DFT results

Y4N2SeS2 [C2/m, no. 12] | r²SCAN | gap slope with pressure -44.9 meV/GPa | calculated gap slope with log volume 3.54 eV | calculated least direct gap slope with log volume 3.89 eV | hydrostatic bulk modulus 78.9 GPa
TlBiS2 [R-3m, no. 166] | r²SCAN+rVV10 | gap slope with pressure -78.3 meV/GPa | calculated gap slope with log volume 3.83 eV | calculated least direct gap slope with log volume 3.83 eV | hydrostatic bulk modulus 48.9 GPa; vs experimental value: bulk modulus = 37.65 GPa (powder, equation of state under pressure)